Ca2CoOsO6 (I4/m); PBEsol; formation energy: -1.86 eV/atom
BeAl₂SiN₄ (I4̄2m, no. 121); r²SCAN; elastic stiffness coefficient c33: 359.4 GPa; elastic stiffness coefficient c44: 211.0 GPa; ν (Hill average): 0.223; polycrystalline longitudinal elastic wave velocity vl: 11.37 km/s; polycrystalline transverse sound velocity: 6.788 km/s; elastic-constant Debye temperature TD: 1060 K
CaPbTe₂ (P4/mmm, no. 123); PBEsol (remark: without LO-TO splitting); highest optical phonon frequency at Γ: 155 cm^-1
SrScPt₂Ga₂ (P3̄m1, no. 164); HSE06; formation energy: -1.07 eV/atom
SrLaN (P4/nmm, no. 129); SevenNet-0 (machine-learned potential) (remark: doubtful: it relaxed to a cell whose proportions differ from the given one's by over 8%); elastic stiffness coefficient c11: 36.63 GPa; elastic stiffness coefficient c12: 56.22 GPa; elastic stiffness coefficient c13: 16.06 GPa; elastic stiffness coefficient c33: 21.01 GPa; elastic stiffness coefficient c44: 12.04 GPa
YRuIn₅ (P4/mmm, no. 123); r²SCAN; formation energy: -0.40 eV/atom
Ba₂La₂ZnW₂O₁₂ (R3̄, no. 148); SCAN; theoretical band gap Eg: 3.70 eV; vs lab value: band gap = 3.75 eV (powder, diffuse reflectance)
Zr₄In₂AlGa (Cmmm, no. 65), biaxially strained by -1% in the (001) plane; r2SCAN+D3(BJ); theoretical band gap Eg: 0.00 eV
Ru₃Ge (Fm3̄m, no. 225), at the lattice parameters of Fe₃Ge; SCAN+rVV10; total magnetic moment per atom: 0.36 μB per atom
USiS (P4/nmm), +1.6% biaxial strain in the (001) plane; r²SCAN (remark: doubtful); strain energy: 7.116 meV atom⁻¹; average of the two in-plane principal stresses (tension taken as positive): 3.562 GPa
Sc₂C₂N₄O (C2/c, no. 15); PBEsol; formation energy: -1.20 eV/atom
GaAl₂B₂Sb₅ (R3m, no. 160), 4 GPa; MACE-MPA-0 (machine-learned potential); cell volume per atom: 23.6 Å3/atom
GaB₂NSb₂ (P3m1, no. 156); r²SCAN; cell volume per atom: 16.2 Å3/atom
ScSe (P6₃/mmc, no. 194); PET-OMat-S (machine-learned potential); bulk modulus K: 82 GPa
Ba₃NiO₄ (R3̄c, no. 167), biaxially strained by +1% in the (0001) plane, cell otherwise fixed; r²SCAN; total magnetic moment per atom: 0.25 μB per atom
gamma-MgH₂; HSE06; theoretical min. direct gap: 4.876 eV; reciprocal of the direction-averaged inverse hole effective mass: 1.074 m_0
CO₂ (P4₂/mnm, no. 136), 4 GPa; HSE06+D3; theoretical band gap Eg: 8.51 eV
tetragonal TlSe; r²SCAN; cell length a: 8.147 Å; c-axis length: 7.084 Å; density: 8.006 g/cc; ⟨dNN⟩: 2.897 Å; vs lab value: a = 8.02, c = 7 Å (tetragonal, single crystal, X-ray diffraction), density = 8.2 g/cm³ (tetragonal)
V₃CuN (Pm3̄m, no. 221), at the lattice parameters of Co₃CuN; LDA; bulk modulus K: 468 GPa
In₅GaP₄Sb₂ (Pmm2, no. 25); PBEsol; cell volume per atom: 27.2 Å3/atom
NaPbRhH₆ (F4̄3m, no. 216); r²SCAN; density: 5.597 g/cc; ⟨dNN⟩: 1.873 Å; cell length a: 7.383 Å; average of the 6 shortest interatomic distances from the Rh site: 1.661 Å
Fr3CuAg2P2 (C2/m); PET-MAD-S 1.6 (machine-learned potential); formation energy: -0.33 eV/atom
TiNb₃Co₂Si₄ (C2, no. 5); N12; cell volume per atom: 13.9 Å3/atom
AlGa₃Sn₄Se₄ (Pm, no. 6), at the lattice parameters of AlGa₃Sn₄Te₄; r2SCAN+rVV10; density of states within about 0.4 eV of the Fermi energy: 0.144 states/eV per atom
Fe2Al (P-3m1); r²SCAN; total magnetic moment per atom: 1.60 μB per atom
Co7NiGe4 (C2/m); optB88-vdW (remark: doubtful: it includes the strain energy of another functional's geometry); formation energy: -0.09 eV/atom
Sn₃S₅Te (P31m, no. 157); LDA; theoretical min. direct gap: 1.026 eV
Mn₃Fe₂Co₃ (Pmm2, no. 25); r²SCAN (remark: doubtful); density of states within about 0.4 eV of the Fermi energy: 0.826 states/eV per atom; spin polarisation near the Fermi level: 4.57 %; maximum site-projected spin moment: 2.845 μB
InGa₃Al₄N₈ (P3m1, no. 156); EV93; reciprocal of the direction-averaged inverse hole effective mass: 0.855 m_0
Ru2NiAl3 (P4/mmm); HSE06 (remark: doubtful: it includes the strain energy of another functional's geometry); formation energy: -0.86 eV/atom
Mn₃IrN (Pm3̄m, no. 221); PBEsol (remark: not the ground state; doubtful); formation energy: -0.28 eV/atom
K₂YAsO₄ (P2/m, no. 10); r²SCAN; density: 4.201 g/cc; ⟨dNN⟩: 2.361 Å; cell length a: 5.806 Å; lattice constant b: 3.388 Å; c-axis length: 6.449 Å; lattice parameter β (conventional cell): 107.5 °